First-principles data

Within DFT (r2SCAN), SrIr2O6 (P-31m, No. 162) is found to have a net magnetization of 0.23 μB/atom.
Ti6Zn4AlCd (C2/m, No. 12) was studied in DFT-PBEsol (remark: doubtful), where its net magnetization equals 0.09 μB/atom.
CoIn (Pm-3m, No. 221) was studied in hybrid DFT (HSE06), where its net magnetization equals 0.87 μB/atom.
B35 FeGe (+3% biaxial strain in the (10-10) plane) was studied in DFT-PBEsol, where its net magnetization equals 0.68 μB/atom. Experimentally, unstrained FeGe (cubic B20, P213) has a saturation moment per atom of 0.5 μB.